Calculated properties

| compound | symmetry | measured | theory | theoretical minimum direct band gap [eV] |
|---|---|---|---|---|
| Al$_2$Ge$_2$O$_7$ | P2$_1$/c, monoclinic | - | r²SCAN | 4.28 |
| CeCuS$_2$ | P2$_1$/c, monoclinic | - | r²SCAN | 0.66 |
| silver aluminium selenide | P-4m2, tetragonal | AgAlSe2 (I-42d): band gap 2.7 eV (powder, diffuse reflectance) | r2SCAN+rVV10 | 1.31 |
| BaSrGa$_4$O$_8$ | Imm2, orthorhombic | - | r²SCAN | 3.86 |